r2SCAN run on YMn₂P₂ (I4/mmm) finished: ε_2 at 3 eV excluding the intraband (Drude) term = 12, ε_2 at 5 eV excluding the intraband (Drude) term = 8.7
r2SCAN+U+rVV10 run on KTl₃Co₂Cl₈ (P-3m1) finished: magnetic moment per atom = 0.0 Bohr magnetons per atom
r2SCAN run on ordered Hf₀.₅Ti₀.₅Nb (F-43m) finished: CIELAB lightness L* = 73, colour parameter a* = 7, b* coordinate in CIELAB colour space = -1, CIELAB chroma = 7
HSE06 run on Ca₂Pd₆Ge (R-3m) finished: calculated bandgap energy = 0.0 eV
r2SCAN run on La₁₂Co₅Zn (Immm) finished: 5d orbital population per La atom (occupied states) = 2.4, normalized first moment of the occupied La 5d projected density of states about E_F = -1.47 eV, 4f orbital population per La atom (occupied states) = 0.2, normalized first moment of the occupied La 4f projected density of states about E_F = -1.22 eV, 3d orbital population per Co atom (occupied states) = 7.9, normalized first moment of the occupied Co 3d projected density of states about E_F = -1.70 eV
r2SCAN run on Mg6Ir (Cmcm) finished: real permittivity ε′ at 633 nm = -12, imaginary part of the dielectric function at 633 nm = 17
r2SCAN run on Zr2Au (C2/m) finished: 4d orbital population per Zr atom (occupied states) = 3.1, normalized first moment of the occupied Zr 4d projected density of states about E_F = -1.56 eV, 5d orbital population per Au atom (occupied states) = 9.5, normalized first moment of the occupied Au 5d projected density of states about E_F = -5.21 eV
r2SCAN + spin-orbit coupling run on Na₂Pd(SeO₃)₂ (C2/m) finished: r2SCAN band gap with spin-orbit coupling = 1.92 eV
r2SCAN run on KCaBO₃ (C2/m) finished: electron effective mass m* along a direction tilted 17° from the reciprocal axis a* = 0.57 m_0, electron m* (∥ b) = 0.65 m_0, m_e* at 17° from c = 0.68 m_0
r2SCAN+U run on Ba₂CaAg₂CuF₁₄ (C2/c) finished: V/N = 14 Å3/atom
r2SCAN+rVV10 run on RbAgTiCl₆ (P312) finished: hole effective mass in the ab plane = 7.8 m_0, hole effective mass along [001] = 30 m_0
r2SCAN run on K₂Ni₃S₄ (Fddd) finished: electron m* (∥ b) = 1.1 m_0, electron effective mass along c = 1.4 m_0, electron effective mass along a = 1.9 m_0
r2SCAN run on BaAgSn₃ (I4mm) finished: principal EFG component V_zz at the Ba site = 1.30 ×10²¹ V/m², asymmetry parameter of the electric field gradient at Ba = 0.00, magnitude of the Ba quadrupole coupling constant = 7.43 MHz, highest Ba NQR frequency = 3.71 MHz, principal EFG component V_zz at the Ag site = -1.43 ×10²¹ V/m², asymmetry parameter of the electric field gradient at Ag = 0.00
r2SCAN run on Sc₃Mg₄Pd₄ (Immm) finished: ρλ along the worst axis = 17.2 ×10⁻¹⁶ Ω m²
r2SCAN run on HfPdIn (P-62c) finished: calculated E_g (with SOC) = 0.00 eV
r2SCAN run on Ag₃Zn₂Al (P4/mmm) finished: principal EFG component V_zz at the Zn site = 0.37 ×10²¹ V/m², asymmetry parameter of the electric field gradient at Zn = 0.00, magnitude of the Zn quadrupole coupling constant = 1.09 MHz, highest Zn NQR frequency = 0.327 MHz, principal EFG component V_zz at the Al site = -0.39 ×10²¹ V/m², asymmetry parameter of the electric field gradient at Al = 0.00
r2SCAN run on La(SeO₃)F (P2₁/m) (remark: elastically unstable) finished: stiffness matrix element C44 = 7.3 GPa, stiffness matrix element C55 = 6.5 GPa, stiffness matrix element C66 = 4.2 GPa, stiffness matrix element C15 = -0.5 GPa, stiffness matrix element C25 = -6.5 GPa, stiffness matrix element C35 = -16.5 GPa
r2SCAN run on Hf2GaGe (P21/m) finished: ε_2 at 3 eV excluding the intraband (Drude) term = 14, ε_2 at 5 eV excluding the intraband (Drude) term = 11
r2SCAN + spin-orbit coupling run on ZrRuI₆ (P31m) finished: spin-orbit-induced spin splitting in the valence band = 31 meV, valence-band linear Rashba/Dresselhaus spin-splitting coefficient = 0.10 eV Å, SOC-induced conduction-band spin splitting = 0.00 meV
r2SCAN + spin-orbit coupling run on Cs₂CaTa₂O₇ (I4/mmm) finished: spin-orbit-induced spin splitting in the valence band = 0.00 meV, valence-band linear Rashba/Dresselhaus spin-splitting coefficient = 0.00 eV Å, SOC-induced conduction-band spin splitting = 0.00 meV, conduction-band spin-splitting coefficient α = 0.00 eV Å
r2SCAN run on Rb₂CaSi₄O₁₀ (P-1) finished: NN Si–O separation = 1.57 Å, NN Ca–O separation = 2.22 Å, NN Rb–O separation = 2.69 Å
r2SCAN run on LiScS₂ (R-3m) finished: electron density-of-states effective mass = 1.6 m_0, effective density of states at the conduction band edge at room temperature = 5.2e+19 per cm³, energy of the next conduction band above the lowest one = 1.88 eV, m_h* = 0.78 m_0, hole density-of-states effective mass = 2.1 m_0, 300 K effective density of valence-band states N_V = 7.5e+19 per cm³
r2SCAN run on Li₂AgSn₂ (I4₁/amd) finished: ε_2 at 0.5 eV excluding the intraband (Drude) term = 34, ε_2 at 0.75 eV excluding the intraband (Drude) term = 43, ε_2 at 1 eV excluding the intraband (Drude) term = 28, ε_2 at 1.25 eV excluding the intraband (Drude) term = 14, ε_2 at 1.5 eV excluding the intraband (Drude) term = 8.4, ε_2 at 2 eV excluding the intraband (Drude) term = 8.8
r2SCAN+rVV10 run on La₄Bi₃Te (I4/mmm) finished: V/N = 36 Å3/atom
GW (G0W0@r2SCAN) run on strontium chromate (I4₁/a) finished: calculated minimum vertical gap between the valence and conduction bands = 4.83 eV, quasiparticle weight at the valence band maximum = 0.74, spectral weight of the quasiparticle peak at the CBM = 0.74, calculated E_g (with SOC) = 4.76 eV, calculated minimum direct band gap with spin-orbit coupling = 4.83 eV [expt.: SrCrO4 (P21/c): band gap = 2.44 eV (powder, UV-visible diffuse reflectance)]
r2SCAN run on MoRh₂Pd (Pmmn) finished: orbital-resolved DOS at E_F for Mo 4d (eV⁻¹ per Mo atom) = 0.77, orbital-resolved DOS at E_F for Rh 4d (eV⁻¹ per Rh atom) = 0.69, orbital-resolved DOS at E_F for Pd 4d (eV⁻¹ per Pd atom) = 0.46
r2SCAN run on Ca₂Zn₃Ga₄Si (P-4m2) finished: ρλ along the worst axis = 143 ×10⁻¹⁶ Ω m²
r2SCAN run on Sr2CaReO6 (P21/c) finished: Re-projected spin moment magnitude from a calculation with spin-orbit coupling = 0.41 Bohr magnetons, net spin magnetisation including spin-orbit coupling = 0.94 μB per formula unit
r2SCAN run on Pt₂AuIn (I4/mmm) finished: heat of formation = -0.3 eV per atom
r2SCAN+U run on SmCu₃Fe₄O₁₂ (Im-3) finished: shear modulus of elasticity = 104 GPa, E = 268 GPa, ν = 0.29, density = 6.24 g/cm^3, bulk modulus B = 210 GPa, A^U = 0.00
r2SCAN run on Sc2RuC2 (P4/mbm) finished: CIELAB lightness L* = 76, colour parameter a* = 1, b* coordinate in CIELAB colour space = 3, CIELAB chroma = 3
r2SCAN run on Ba2Pd (I41/amd) finished: ρλ along the worst axis = 50.3 ×10⁻¹⁶ Ω m²